When VMnAl2B2 (space group Amm2) is calculated with r²SCAN, the calculated energy band gap is 0.0 eV.

When Li2NbBiO6 (space group R3) (R3 ordering, 46% unlike pairs) is calculated with HSE, the calculated energy band gap is 2.8 eV.

We ran r2SCAN+rVV10 on BaSrIrO4 (space group I4mm) (biaxial ε_∥ = -3%, (001) plane) and found that its calculated energy band gap is 0.0 eV.

We ran GGA-PBEsol on LiMg2Pt (space group Fm-3m) and found that its calculated energy band gap is 0.0 eV.

We ran GGA-PBEsol on Li3Te4VO12 (space group P1) and found that its calculated energy band gap is 1.9 eV.

We ran GW (G0W0@LDA) on B1 barium selenide (at a pressure of 0.5 GPa) and found that its calculated energy band gap is 3.0 eV. In experiments on BaSe (Fm-3m) at ambient pressure, the band gap is 3.58 eV.

We ran HSE06@PBE on Sr2HfSnO6 (space group Fm-3m) and found that its calculated energy band gap is 5.8 eV.

We ran HSE06@PBE on AlInO3 (space group R3c) (uniaxial strain ∥ [11-20]: -4.5%) and found that its calculated energy band gap is 4.3 eV.

When ordered Al0.5Ga0.5P0.5As0.5 (space group Pm) is calculated with HSE06@PBE, the calculated energy band gap is 2.0 eV.

We ran GGA-PBEsol on ScInO3 (space group P6_3/mmc) (biaxial ε_∥ = -3%, (10-10) plane) and found that its calculated energy band gap is 2.4 eV.

When NbMoN2 (space group P6_3/mmc) is calculated with vdW-DF-cx, the calculated energy band gap is 0.0 eV.

We ran r2SCAN+rVV10 on Ge2SbSe2I3 (space group Cmcm) (lattice parameters set to Ge2SbS2I3 values) and found that its calculated energy band gap is 0.9 eV.

When Rb2AuCuO4 (space group Amm2) (lattice parameters set to Cs2AuCuO4 values) is calculated with PBEsol+U, the calculated energy band gap is 0.8 eV.

When β-gallium(III) oxide (space group C2/m) is calculated with HSE06@PBE, the calculated energy band gap is 4.0 eV. Measurements on it find a band gap of 4.8 eV (approximate).

We ran optB88-vdW on GeBi3SbTe7 (space group P3m1) and found that its calculated energy band gap is 0.4 eV.

When ordered Sc2Se1.5Te1.5 (space group C2) ([010], [001] shear strain component = +3.6%) is calculated with WC, the calculated energy band gap is 0.6 eV.

We ran PBE0@PBE on ordered Ge1.5Si1.5N4 (space group Pm) ([001] axis strained by -3%, remaining dimensions unchanged) and found that its calculated energy band gap is 5.8 eV.

We ran r²SCAN on FeSi-type osmium monosilicide (space group P2_13) and found that its calculated energy band gap is 0.6 eV. Experimentally, it has a band gap of 0.34 eV (cubic FeSi type, 300 K).

We ran HSE03 on YScInN3 (space group I4mm) and found that its calculated energy band gap is 1.5 eV.

When 4H diamond (carbon) is calculated with GGA-PBE, the calculated energy band gap is 4.5 eV. Experimentally, C (phase not stated) has a band gap of 5.3 eV.

When cuprite (copper(I) oxide) ([001], [110] shear strain component = +4.5%) is calculated with GW (G0W0@PBEsol), the calculated energy band gap is 1.2 eV. As measured, unstrained Cu2O (Pn-3m) has a band gap of 2.16 eV.

We ran HSE06+D3(BJ)-ATM on LuAgV4O12 (space group P-1) and found that its calculated energy band gap is 2.7 eV.

When farringtonite Mg3P2O8 (space group P21/c) (+4.5% shear strain between [100] and [010]) is calculated with DFT-LDA, the calculated energy band gap is 4.9 eV.

When CuInCl4 (space group Cmmm) (at a pressure of 6 GPa) is calculated with HSE, the calculated energy band gap is 1.3 eV.

We ran GGA-PBEsol on A15 trivanadium silicide (biaxial ε_∥ = +2%, (001) plane) and found that its calculated energy band gap is 0.0 eV. As measured, unstrained V3Si (Pm-3n) has a band gap of 0 eV (a metal, no gap).

When ordered ZrS1.5Se0.5 (space group P3m1) is calculated with PBE+D3(BJ), the calculated energy band gap is 0.5 eV.

When ZrPbSi2O8 (space group Pmmm) (at a pressure of 10 GPa) is calculated with HSE, the calculated energy band gap is 2.2 eV.

We ran GGA-PBEsol on NaVS2 (space group C2/m) (biaxial ε_∥ = +4.5%, (001) plane) and found that its calculated energy band gap is 0.0 eV.

When Al3GaO6 (space group Cm) (-4.5% biaxial strain in the (010) plane, other dimensions held) is calculated with DFT-LDA, the calculated energy band gap is 4.6 eV. As measured, Al3GaO6 (alloy, R-3c) has a band gap of 7.88 eV (film, XPS energy-loss onset).

When Na3TaNb2O9 (space group P-3m1) (biaxial ε_∥ = +2%, (0001) plane) is calculated with GGA-PBE, the calculated energy band gap is 1.7 eV.

We ran PBE+D3(BJ) on anti-Ruddlesden-Popper Ba4Sb2O (space group I4/mmm) (uniaxial strain ∥ [110]: +1.5%) and found that its calculated energy band gap is 0.9 eV.

When B4 magnesia is calculated with GW (G0W0@PBE), the calculated energy band gap is 5.6 eV. As measured, MgO (rocksalt, Fm-3m) has a band gap of 7.77 eV (300 K).